DFT results

| formula | space group | system | method | remark | result | measured |
|---|---|---|---|---|---|---|
| C6H11AuCl2S3 | P212121 | - | optB88-vdW | - | mean electron mass 1.76 m_e | - |
| FeMn2Pt3 | P3m1 | - | r2SCAN meta-GGA | not the ground state | density of states within about 0.2 eV of the Fermi level 0.588 states/eV per atom; spin polarisation near the Fermi level -34.46 %; largest spin moment on one atom 3.865 μB | - |
| PtS | F-43m | - | r2SCAN meta-GGA | - | volume 19.4 Å³/atom | PtS (P42/mmc): volume = 18.36 Å³/atom (diffraction) |
| TiCoCu | I4mm | +1.6% biaxial strain in the (001) plane | PBEsol+DMFT | - | calculated band gap 0.00 eV | - |
| PdNiGe2 | P21/m | - | HSE06 hybrid DFT | - | calculated band gap 0.00 eV | - |
| TiRhCu2Ni2 | Imm2 | - | DFT-LDA | - | density of states within about 0.2 eV of the Fermi level 0.821 states/eV per atom | - |
| Co4Al3Ge | Pmmm | - | DFT (PBEsol) | - | lattice constant a 2.849 Å; lattice constant b 3.995 Å; lattice constant c 7.987 Å; density 7.112 g/cm³; mean distance to the nearest neighbour 2.426 Å; shortest distance from Al to its first shell of neighbours 2.422 Å | - |
| V5CuCo4 | P4/mmm | - | DFT (PBEsol) | - | density of states within about 0.2 eV of the Fermi level 1.142 states/eV per atom; shear modulus (Hill average) 71.06 GPa; Young's modulus (Hill average) 193.3 GPa; elastic constant C11 368.9 GPa; elastic constant C12 139.7 GPa; elastic constant C13 180.1 GPa | - |